Calculations on TiSiC2 in No. 156 (ε = +4.5% along [1-100], all other strain components zero) with r²SCAN yield an average distance from each atom to its closest neighbor of 1.956 Å, a minimum first-shell distance around Si of 1.902 Å and a longest Si bond length in the first coordination shell of 2.009 Å.
Calculations on enargite-type Cu3PSe4 with PET-OMAD-S (machine-learned potential) yield a cell volume per atom of 20 Å3/atom. As measured, Cu3PSe4 (Pmn21) has a volume of 20.39 Å³/atom (diffraction).
Calculations on Ba2ZrTiO6 in P4mm with PBE yield a cell volume per atom of 14 Å3/atom.
Calculations on MgGaAlSe4 in I-4 (at 2 GPa) with PBEsol yield a theoretical minimum direct band gap of 2.271 eV.
Calculations on Cd2SSe in Pm with PBE yield a cell volume per atom of 28 Å3/atom.
With PET-MAD-S 1.6 (machine-learned potential), we obtain for ScInO3 in No. 194 a cell volume per atom of 13 Å3/atom.
Calculations on WMoIrAg in No. 25 (uniaxial [100] strain of +1.6%) with LDA yield a longest Mo bond length in the first coordination shell of 2.821 Å and a mean ε_trans of -0.411 %.
Calculations on InAl4As4Sb in No. 44 with MACE-MPA-0 (machine-learned potential) yield an E_form of -0.3 eV/atom.
Calculations on Ga4AlAsPSb3 in Cm (+3% uniaxial strain along [001], other dimensions held) with PBE+D4 (remark: doubtful: it includes the strain energy of another functional's geometry) yield a strain energy of 17.53 meV atom⁻¹.
With PBEsol, we obtain for zinc-blende InP in F-43m (-3% biaxial strain in the (001) plane) a calculated density of 4.928 g/cc, an average distance from each atom to its closest neighbor of 2.520 Å, a minimum first-shell distance around P of 2.520 Å, a longest P bond length in the first coordination shell of 2.520 Å and an out-of-plane strain normal to (001) of 3.283 %. Experiment gives unstrained InP (F-43m) a density of 4.78 g/cm³ (single crystal, 298 K).
Calculations on TiTeSe in No. 156 (cell parameters taken from PdTeSe) with WC yield a theoretical Eg of 0.0 eV.
With PBEsol, we obtain for Al3GaP4 in P-43m (+1.5% uniaxial strain along [001]) (remark: without LO-TO splitting) a top zone-centre optical mode of 433 cm^-1.
With PBEsol, we obtain for Ba2ZrSnO6 in No. 123 (biaxially strained by -2.4% in the (110) plane) a static εr of 31.
With PBEsol, we obtain for langasite-type Sr3Al3Si2TaO14 (cell parameters taken from Sr3Ga3Si2TaO14) a VRH shear modulus G of 50.34 GPa, a VRH Young's modulus of 127.2 GPa, an elastic constant C11 of 142.5 GPa, an elastic constant C12 of 53.72 GPa and an elastic constant C13 of 58.74 GPa.
Calculations on HfSi5N8 in F-43m with HSE06 yield a theoretical minimum direct band gap of 4.709 eV.
With PBE, we obtain for Cd6Hg2MgZnTe10 in Pm (-2% biaxial strain in the (001) plane) a longest Te bond length in the first coordination shell of 2.868 Å and an out-of-plane strain normal to (001) of 1.541 %.
With PBE, we obtain for ScMn6Sn6 in P6/mmm an E_form of -0.1 eV/atom.
Calculations on Ru3Sb in No. 221 with PBEsol yield a Poisson's ratio (Hill) of 0.368, a longitudinal wave velocity of the polycrystalline aggregate of 5.487 km s⁻¹, a polycrystalline transverse sound velocity of 2.504 km s⁻¹ and a Debye temperature ΘD from the average sound velocity of 341.7 K.
With PBE, we obtain for PdNi in No. 187 (biaxially strained by -1.5% in the (10-10) plane) a magnetization M of 0.6 μB/atom.
With r²SCAN, we obtain for HfVN2 in R-3m (on the lattice of TiVN2) an average distance from each atom to its closest neighbor of 2.066 Å and a ⟨dNN⟩ (Hf site, 6-fold coordination) of 2.129 Å.
Calculations on ReRu in No. 221 with MACE-MPA-0 (machine-learned potential) yield a relative energy vs. the P3m1 polymorph of 593.3 meV atom⁻¹.
With r²SCAN, we obtain for Hf4N3 in I4/mmm (+0.5% biaxial strain in the (001) plane) an out-of-plane strain normal to (001) of -0.342 %.
With r2SCAN+D4, we obtain for BAlN2 in No. 156 a theoretical minimum direct band gap of 5.581 eV.
With PET-OMat-S (machine-learned potential), we obtain for CaFeO2 in No. 123 a B0 of 99 GPa.